- Zn2Ga2Al3 in P-1, neutral Al vacancy (next to 6 Al, 3 Ga and 3 Zn), 28-atom cell: r2SCAN meta-GGA average DOS within approximately ±0.4 eV of the Fermi level 0.352 states/eV per atom
- CoNi in #187: vdW-DF2 average DOS within approximately ±0.4 eV of the Fermi level 1.087 states/eV per atom, spin polarization near the Fermi level -70.61 %, maximum spin magnetic moment on a single atom 1.627 μB [lab value: CoNi (alloy, Fm-3m): ordered moment 1.8 μB (for Co, neutron diffuse scattering)]
- Sr2AuAg3Al4 in #21, Si(Al) defect (site 2 of 3), substitution level 1/12: mBEEF average DOS within approximately ±0.4 eV of the Fermi level 0.431 states/eV per atom
- MgAg2Cu in #69: GGA-PBEsol average DOS within approximately ±0.4 eV of the Fermi level 0.288 states/eV per atom
- Fe3AlSi2 in #123: PBEsol+SOC average DOS within approximately ±0.4 eV of the Fermi level 0.628 states/eV per atom
- Ti2CoIn in #2: r2SCAN meta-GGA average DOS within approximately ±0.4 eV of the Fermi level 0.801 states/eV per atom
- Mg3Y3RhCuZn in P3: HSE06 hybrid DFT average DOS within approximately ±0.4 eV of the Fermi level 0.658 states/eV per atom
- ordered Hf0.5Zr0.5S1.25Te0.75 in #1, V(S)^× defect (site 2 of 5), periodic cell with 24 atoms: rVV10 (remark: doubtful: it relaxed to a cell whose proportions differ from the given one's by over 8%) average DOS within approximately ±0.4 eV of the Fermi level 0.471 states/eV per atom
- NbV2C2 in #166: HSE06 hybrid DFT average DOS within approximately ±0.4 eV of the Fermi level 0.394 states/eV per atom
- HfTi5C3 in #12: OFR2 average DOS within approximately ±0.4 eV of the Fermi level 0.645 states/eV per atom
- L12 PtNi3, Li(Pt) defect, substitution level 1/8: mBEEF average DOS within approximately ±0.4 eV of the Fermi level 0.715 states/eV per atom, spin polarization near the Fermi level -55.35 %, M_tot per cell 22.01 μB, maximum spin magnetic moment on a single atom 0.885 μB
- Y8O3N3 in #21: optB88-vdW average DOS within approximately ±0.4 eV of the Fermi level 0.527 states/eV per atom
- Cs2KCdF6 in C2/m, neutral K-on-Cs antisite, 30-atom cell: DFT-LDA average DOS within approximately ±0.4 eV of the Fermi level 0.630 states/eV per atom
- Au4In3Sn3 in P3m1: r2SCAN meta-GGA average DOS within approximately ±0.4 eV of the Fermi level 0.346 states/eV per atom
- Ir3S8 in #148, Cl(S) defect (4-fold site), substitution level 1/24: optB88-vdW average DOS within approximately ±0.4 eV of the Fermi level 0.229 states/eV per atom
- VMnFeGa in #216, Mg(Mn) defect, substitution level 1/8: GGA-PBEsol average DOS within approximately ±0.4 eV of the Fermi level 0.728 states/eV per atom, spin polarization near the Fermi level -48.12 %, M_tot per cell 5.886 μB, maximum spin magnetic moment on a single atom 1.728 μB
- Ba3LaFe2O9 in #164, La(Ba)^× defect (12-fold site), periodic cell with 30 atoms: N12 (remark: doubtful: the average over energy may be far from the value at the Fermi level itself, and can even change the other way) average DOS within approximately ±0.4 eV of the Fermi level 0.360 states/eV per atom
- ordered Sn0.6Ge0.1Si0.3 in #160, Sn(Si)^× defect (next to 1 Ge and 3 Si), periodic cell with 30 atoms: TPSS (remark: doubtful) average DOS within approximately ±0.4 eV of the Fermi level 0.137 states/eV per atom
- RuPt2CuAl8 in #89: r2SCAN meta-GGA average DOS within approximately ±0.4 eV of the Fermi level 0.398 states/eV per atom
- CsCl-type RuAl, Mo(Al) defect, substitution level 1/16: LAK average DOS within approximately ±0.4 eV of the Fermi level 0.663 states/eV per atom
- L12-ordered CoPt3, Pd(Co) defect, substitution level 1/8: r²SCAN+rVV10 average DOS within approximately ±0.4 eV of the Fermi level 0.836 states/eV per atom, spin polarization near the Fermi level -15.49 %, maximum spin magnetic moment on a single atom 2.299 μB
- NbMoS2Se2 in #2, Se(S)^× defect (next to 2 Mo and 1 Nb), periodic cell with 24 atoms: rVV10 (remark: doubtful: it relaxed to a cell whose proportions differ from the given one's by over 8%) average DOS within approximately ±0.4 eV of the Fermi level 0.573 states/eV per atom
- Sr2Zr2Sb2OF2 in #139, V(Sr)^× defect, periodic cell with 36 atoms: r2SCAN meta-GGA average DOS within approximately ±0.4 eV of the Fermi level 0.277 states/eV per atom
- ScVF6 in #225, Sc(V)^× defect, periodic cell with 32 atoms: LDA+U average DOS within approximately ±0.4 eV of the Fermi level 0.249 states/eV per atom, spin polarization near the Fermi level 100 %, M_tot per cell 6 μB, maximum spin magnetic moment on a single atom 1.862 μB